Simulation summary

When MgCoMnF6 (space group P42nm) is calculated with r²SCAN+U, the max. atomic moment is 4.25 μB, the saturation magnetization is 0.00 T and the energy advantage of parallel spin alignment over the best alternative arrangement is -9 meV per magnetic atom. When CsZn2As2 (space group I4/mmm) is calculated with DFT (r2SCAN), the bulk modulus is 34 GPa. When Ta7W (space group No. 200) is calculated with revTPSS, the magnetic moment per atom is 0.00 μB per atom. When Mg2TaN3 (space group No. 12) is calculated with r²SCAN with the gap of HSE06, with independent particles, the extinction coefficient k of the film at 193 nm is 1.00 and the film refractive index at 193 nm is 1.97. When CaV4O10 (space group Pmm2) is calculated with hybrid DFT (HSE06) (remark: without scattering by spins), the 300 K lattice thermal conductivity (LTC) along a from the Peierls–Boltzmann equation using HSE06 is 6.26 W m⁻¹ K⁻¹, the κ_ph,b (300 K, HSE06 BTE) is 3.87 W m⁻¹ K⁻¹, the HSE06 lattice thermal conductivity κ_lat in the c direction at room temperature from the phonon Boltzmann equation is 1.53 W m⁻¹ K⁻¹, the direction-averaged LTC in the isotopically pure limit at room temperature (phonon BTE at the HSE06 level) is 3.90 W m⁻¹ K⁻¹ and the lattice thermal conductivity along the most conductive direction at room temperature from the Boltzmann transport equation with HSE06 is 6.26 W m⁻¹ K⁻¹. When ZnCoS2 (space group R3m) is calculated with r²SCAN+rVV10, the enthalpy of formation is -0.71 eV per atom. When the (103) facet of NbW2 (space group No. 139) is calculated with DFT (r2SCAN), the surface formation energy is 3.14 J m⁻². When NdTeCl (space group No. 129) is calculated with hybrid DFT (HSE06), the enthalpy of formation is -2.08 eV per atom. When HfTa2Te2 (space group No. 107) is calculated with r²SCAN+rVV10, the enthalpy of formation is -0.46 eV per atom. When Cu3Mg2SbO6 (space group No. 167) is calculated with DFT (r2SCAN), the lattice thermal conductivity along the most conductive direction at room temperature (BTE, r2SCAN) is 15.89 W m⁻¹ K⁻¹. We ran HSE06, of the electrons alone, at long wavelengths on Ba3Sc2IrO9 (space group No. 164) and found that its optical index n is 2.246 and its birefringence Δn is 0.051. When AgCu3O2 (space group I4132) (temperature: 600, bands: hse06, doping: 21) is calculated with Boltzmann transport with scattering in proportion to the density of states (r²SCAN's bands fitted to HSE06's, with spin-orbit coupling), the thermoelectric power for 10²¹ electrons/cm³ at 600 K assuming a relaxation time inversely proportional to the density of states is -30 uV/K and the Seebeck coefficient at 600 K and a hole concentration of 10²¹ cm⁻³ with a scattering rate proportional to the density of states is 34 uV/K. When the (11-1) facet of erbium orthoborate (space group No. 2) is calculated with DFT (r2SCAN), the surface formation energy is 1.16 J m⁻². When germanium monotelluride (space group No. 166) is calculated with r²SCAN+rVV10, the shear modulus is 21 GPa and the elastic modulus is 50 GPa. In the lab, GeTe (R3m) shows a shear modulus of 20 GPa (resonant ultrasound spectroscopy at room temperature). In the lab, GeTe (rhombohedral, R3m) shows a Young's modulus of 58.5 GPa (ceramic, 300 K, derived from ultrasonic sound velocities). We ran hybrid DFT (HSE06) on AgTa3O8 (space group No. 72) and found that its computed smallest direct band-gap energy E_g,dir is 3.80 eV, its computed band-gap energy (incl. SOC) is 3.75 eV, its density ρ is 9.74 g/cc and its E_hull (compound itself excluded from the hull) is 21 meV/atom. We ran DFT (r2SCAN) on YMg5Zr4 (space group No. 65) and found that its computed bandgap energy is 0.00 eV. When Cu7Pd2Te12 (space group No. 162) is calculated with r²SCAN, intrinsic part, bands filled at 300 K, the σ_SH (r2SCAN) is 555 ħ/e S/cm and the unconventional spin Hall conductivity (r²SCAN, spin polarisation along the spin flow) is 520 ħ/e S/cm. We ran phonons alone in r²SCAN, at 300 K on hexagonal titanium diboride and found that its electron mean free path λ at room temperature (r2SCAN, with any SOC correction) is 37.8 nm and its phonon-limited electrical resistivity at room temperature (r2SCAN, including any spin-orbit correction) is 6.69 uOhm cm. When LiRu7Rh4 (space group No. 187) (NSP calculation) is calculated with DFT (r2SCAN), the average volume per atom is 13.6 Å3/atom. We ran DFT-PBEsol on the (100) surface of RhPdP (space group F-43m) and found that its work function is 5.06 eV. When Lu2Zr3O9 (space group No. 2) is calculated with r²SCAN, of the electrons alone, at long wavelengths, the birefringence Δn is 0.043 and the optical index n is 2.137. When the (0001) surface of V2AlC MAX phase (space group P63/mmc) is calculated with DFT (r2SCAN), the surface formation energy is 2.50 J m⁻². We ran HSE06+D3 on γ′-gallium(II) selenide (space group No. 166) and found that its magnetic moment per atom is 0.00 μB per atom. When Ti2GaO (space group No. 194) is calculated with DFT (r2SCAN), the photon-energy span of the hyperbolic band is 0.00 eV, the CIELAB chroma C*_ab is 8, the L* colour parameter is 81, the CIELAB red–green component is -1, the b* is 8 and the smallest eigenvalue of the plasma frequency tensor is 1.90 eV.